DFT results

According to WC, Be3CdS3Se [No. 25] has a calculated Eg of 2.52 eV. At the EV93 level, TaZrSi3C5 [No. 8] shows a calculated Eg of 0.00 eV. According to HSE06, ZnHg3Te4 [Amm2] (on the lattice of CdHg3Te4) has a calculated Eg of 0.16 eV. At the HSE06 level, gamma-CuTi (+2.25% [110]/[001] shear strain) shows a calculated Eg of 0.00 eV. At the MS-PBEl level, In3Ag2Co2Sb3 (indium silver cobalt antimonide) [No. 156] (uniaxial strain ε = -3.6% along [1-100]) shows a calculated Eg of 0.00 eV. According to HSE06, delafossite CuScO2 [No. 166] ((11-20) biaxial strain, ε∥ = +4.5%, ε⊥ = 0) has a calculated Eg of 3.53 eV. As measured, unstrained CuScO2 (3-layer polytype, R-3m) has an optical gap of 3.88 eV (powder, UV-vis absorption spectra). At the HSE06 level, La3Fe2Ge2 (lanthanum iron germanide) [No. 71] shows a calculated Eg of 0.00 eV. At the HSE06 level, Ti3SiC4 [P-6m2] shows a calculated Eg of 0.00 eV.